DFT results

Cu₂PbGeCl₆ (R3̄, rhombohedral) was studied in evGW@r2SCAN, where its calculated VBM–CBM gap equals 3.37 eV.
WC-type zirconium monotelluride (ε_biax = +1.6% in the (101̄0) plane) was studied in PBEsol (remark: without LO-TO splitting), where its top zone-centre optical mode equals 201 1/cm.
As₂SSe₂ (R3̄m, rhombohedral) (ε_biax = -3% in the (0001) plane) was studied in rVV10, where its atomic volume equals 22.5 Å3/atom.
ordered Mg₀.₈₇₅Cd₀.₁₂₅O (Pmmm, orthorhombic) was studied in PBEsol, where its atomic volume equals 9.9 Å3/atom.
Ba4Zr3PbO12 (Im-3m) (+1.6% uniaxial strain along [111]) was studied in r2SCANh, where its atomic volume equals 15.0 Å3/atom.
MnAu intermetallic (P4/mmm, tetragonal) was studied in WC, where its average DOS within approximately ±0.4 eV of the Fermi level equals 0.599 states/eV per atom and its maximum local spin moment equals 3.844 Bohr magnetons. Experiment gives MnAu (P4/mmm) an ordered moment of 4.2 μB (body-centred tetragonal, c/a < 1, for Mn).
NiPtBi₂ intermetallic (P3̄m1, trigonal) was studied in HSE06, where its lowest q = 0 optical phonon frequency ν_opt (minus sign if imaginary) equals 92.38 1/cm.
Within PBEsol, zinc gallium bismuth oxide (Zn₂GaBiO₆) (R3, rhombohedral) (remark: without LO-TO splitting) is found to have a top zone-centre optical mode of 609 1/cm.
magnesium sulfide (MgS₂) (Pa3̄, cubic) (ε_biax = +2% in the (001) plane) was studied in r²SCAN, where its mass density equals 2.522 g/cm3, its mean nearest-neighbour (NN) spacing equals 2.252 Å, its shortest bond length from Mg to its first coordination sphere equals 2.572 Å, its maximum distance from Mg to its first-shell neighbors equals 2.639 Å and its out-of-plane strain ε_⊥ for the (001) orientation equals -1.151 %.
Mo₃Rh₂Ni intermetallic (P6̄m2, hexagonal) was studied in LDA, where its atomic volume equals 13.6 Å3/atom.
Within PBEsol, In₂Ga₃P₂Bi₃ (R3m, rhombohedral) is found to have an average DOS within approximately ±0.2 eV of the Fermi level of 0.113 states/eV per atom, a modulus of rigidity (Hill average) of 20.31 GPa, a VRH Young's modulus of 53.37 GPa, an elastic modulus C11 of 75.90 GPa, an elastic modulus C12 of 35.64 GPa and an elastic modulus C13 of 29.38 GPa.
Within HSE06, ordered Hg₀.₂₅Mg₀.₇₅S₀.₂₅Te₀.₇₅ (Amm2, orthorhombic) is found to have a calculated VBM–CBM gap of 1.39 eV.
Ni3S2 (R32) was studied in MACE-MPA-0 (machine-learned potential), where its lowest q = 0 optical phonon frequency ν_opt (minus sign if imaginary) equals 147.1 1/cm.
Within r²SCAN, lanthanum aluminum silicide (LaAl₂Si₂) (P3̄m1, trigonal) (ε_biax = +1% in the (0001) plane) is found to have an average DOS within approximately ±0.2 eV of the Fermi level of 0.362 states/eV per atom, an E_strain of 1.659 meV per atom and an average of the two in-plane principal stresses (tension taken as positive) of 1.207 GPa.
Within HSE06, ordered Hf₁.₅Zr₀.₅N₂Se (Cm, monoclinic) is found to have an average distance d_avg from Hf to the 4 nearest atoms of 2.135 Å and an average distance d_avg from Zr to the 4 nearest atoms of 2.146 Å.
gold(III) phosphate (C2/c, monoclinic) was studied in DSH+SOC, where its calculated VBM–CBM gap equals 5.32 eV.
Within PBEsol, scandium indium nitride (Sc₂InN₃) (P3̄m1, trigonal) is found to have an atomic volume of 11.7 Å3/atom.
Co₃Al intermetallic (Fm3̄m, cubic) was studied in AM05, where its net spin moment equals 1.00 Bohr magnetons per atom.
ordered Mg₀.₂₅Hg₀.₅Zn₀.₂₅Te (P3m1, trigonal) (+1.12% shear, axes [112̄0] and [0001]) was studied in HSE06 (remark: without LO-TO splitting), where its top zone-centre optical mode equals 261 1/cm.
Within PBEsol, Pd₃Au₃Cu₃In₂Sn (P1̄, triclinic) is found to have a mass density of 12.73 g/cm3, a mean nearest-neighbour (NN) spacing of 2.750 Å, a unit-cell edge length a of 5.518 Å, a length of lattice vector b of 5.633 Å, a length of lattice vector c of 6.898 Å and an average distance d_avg from In to the 12 nearest atoms of 2.818 Å.
Ge₇SSe₅Te (R3m, rhombohedral) was studied in LDA (remark: doubtful: it includes the strain energy of another functional's geometry), where its E_f equals -0.21 eV per atom.
PtPdTe₃S (P3m1, trigonal) was studied in rev-vdW-DF2, where its lowest q = 0 optical phonon frequency ν_opt (minus sign if imaginary) equals 38.62 1/cm.
Within sX-LDA, ScAlGe (P-62m) is found to have an average DOS within approximately ±0.2 eV of the Fermi level of 0.382 states/eV per atom.
Within HSE06, ordered Cs₀.₅Rb₁.₅KAs (P3m1, trigonal) (uniaxial [0001] strain of +2%) is found to have a calculated direct band gap of 0.630 eV.
Within PBE0, Y₂VAsO₈ (I4̄m2, tetragonal) is found to have a calculated VBM–CBM gap of 5.83 eV.
Ba₂HgCu intermetallic (R3m, rhombohedral) was studied in HSE06 (remark: without LO-TO splitting), where its top zone-centre optical mode equals 123 1/cm.
Within r²SCAN, TiFe₂Co₂Au intermetallic (Imm2, orthorhombic) (remark: doubtful) is found to have a lowest q = 0 optical phonon frequency ν_opt (minus sign if imaginary) of 117.5 1/cm.
rubidium yttrium sulfide (RbYS₂) (P6₃/mmc, hexagonal) was studied in HSE06, where its calculated direct band gap equals 4.053 eV.
TaTi₂C₂N (P3m1, trigonal) was studied in PBEsol, where its average DOS within approximately ±0.2 eV of the Fermi level equals 0.344 states/eV per atom, its modulus of rigidity (Hill average) equals 200.5 GPa, its VRH Young's modulus equals 488.4 GPa, its elastic modulus C11 equals 549.8 GPa, its elastic modulus C12 equals 141.2 GPa and its elastic modulus C13 equals 175.2 GPa.
3C-SiC (F-43m) was studied in LDA, where its atomic volume equals 10.2 Å3/atom. As measured, it has a volume of 10.35 Å³/atom (diffraction).
In2SnBi2 (C2/m) was studied in PET-OMat-S (machine-learned potential), where its lowest q = 0 optical phonon frequency ν_opt (minus sign if imaginary) equals 18.26 1/cm.
Within PBEsol, LiAgGa2Te4 (I-42m) is found to have an E_f of -0.38 eV per atom.